Computed values

Q: What does DFT (PBEsol) give for the tetragonal AlGa4Sb5 (100) surface (#119) (4.3 Å film)?
A: The calculated smallest direct gap is 0.882 eV.
In the lab, Al0.2Ga0.8Sb (alloy, F-43m) shows a band gap of 0.94 eV (300 K, cast ingot, p-type 8.6e17 to 2.8e18 cm-3, optical).

Q: What does HSE06 hybrid DFT give for the orthorhombic Be2CdSe3 (010) surface (#43) (11.6 Å film)?
A: The calculated smallest direct gap is 3.354 eV.

Q: What does r2SCAN meta-GGA give for the (11-20) surface of BaSrBiAt (R3m) (7.5 Å film)?
A: The calculated smallest direct gap is 0.720 eV.

Q: What does DFT (PBEsol) give for beta-CdO4U?
A: The calculated smallest direct gap is 2.035 eV.

Task: estimate the HISS result for the monoclinic AgCl7Rb2 (100) surface (#12) (10.0 Å film).
Answer: calculated smallest direct gap 2.329 eV

Q: What does r2SCAN+D3(BJ) give for the tetragonal Hg2S4Si (101) surface (#121) (15.1 Å film)?
A: The calculated smallest direct gap is 2.187 eV.

Task: estimate the HSE06 hybrid DFT result for the monoclinic barium indium oxide (001) surface (#12) (5.9 Å film).
Answer: calculated smallest direct gap 2.646 eV
As measured, Ba2In2O5 (Ima2) has an optical gap of 2.94 eV (at an unstated temperature, by diffuse reflectance spectroscopy, on a polycrystal).

Q: What does HSE06 hybrid DFT give for the orthorhombic HgMgS2 (010) surface (#26) (14.0 Å film)?
A: The calculated smallest direct gap is 2.444 eV.